Q: What does HSE06 hybrid DFT give for titanium(IV) oxide (TiO2) [P3_221, trigonal]?
A: The calculated minimum direct band gap is 5.149 eV.
In the lab, TiO2 (anatase, I41/amd) shows a smallest direct gap of 3.98 eV (experiment quoted from earlier work).

Task: estimate the DFT (PBEsol) result for GeSi7 [Pm, monoclinic] (+1.2% uniaxial strain parallel to [001]).
Answer: mean atomic volume 20.6 Å3/atom

Q: What does HSE06@PBE give for AlGa5P6 [Cm] (+2% biaxial strain in the (100) plane, other dimensions held)?
A: The calculated VBM–CBM gap is 2.03 eV.

Q: What does DFT (PBEsol) give for cubic zinc monosulfide (ε_biax = +1.6% in the (001) plane)?
A: The mean atomic volume is 19.5 Å3/atom.
Measurements on unstrained ZnS (F-43m) find a volume of 20.51 Å³/atom (diffraction).